Compound, Space group, Case, Theory, V/N [Å³/atom], expt.
gamma-Nb4N3, -, -, PET-OMat-S (machine-learned potential), 12, -
YRh2P2, P4/nmm, -1% uniaxial strain along [001], PBEsol, 16, -
MgSnP2O8, "C2/m, No. 12", (010) plane strained biaxially by -1%, r2SCAN, 11, -
quaternary Heusler CrFeCoGe, "F-43m, No. 216", (001) plane strained biaxially by +1.6%, r²SCAN+rVV10, 11, -
CoAu3Sn4, P-3m1, -, MACE-MPA-0 (machine-learned potential), 22, -
MgHg3Se3Te, "P3m1, No. 156", (11-20) plane strained biaxially by -3%, MS0, 29, -
ZnMgSe2 (zinc magnesium selenide), "P1, No. 1", -, r2SCAN, 24, -
TaC (tantalum carbide), "P-62m, No. 189", -, PBEsol, 12, TaC (Fm-3m): volume = 11.04 Å³/atom (diffraction)
NbSn2S5Se, P3m1, -, r²SCAN+rVV10, 22, -
Ta-Ag-Cu compound TaAgCu4, "F-43m, No. 216", -, optB86b-vdW, 13, -
SrBi2TiO6 (strontium bismuth titanium oxide), "R3, No. 146", at 12 GPa, MACE-MPA-0 (machine-learned potential), 14, -
Zr3Fe2Cu, Cmmm, +2% biaxial strain in the (001) plane, r2SCAN, 17, -
Rh-Ir-Al compound Rh3IrAl4, "P4/mmm, No. 123", (110) plane strained biaxially by +1%, CHGNet 0.3.0 (machine-learned potential), 14, -
InGaPSb, "R3m, No. 160", uniaxial [11-20] strain of +3%, r2SCAN, 28, -
ZrTa2NiSi4 (zirconium tantalum nickel silicide), "Pmm2, No. 25", at 3 GPa, r2SCAN, 15, -
CaAu5Si2, Immm, -0.5% uniaxial strain along [010], PET-MAD-S 1.6 (machine-learned potential), 19, -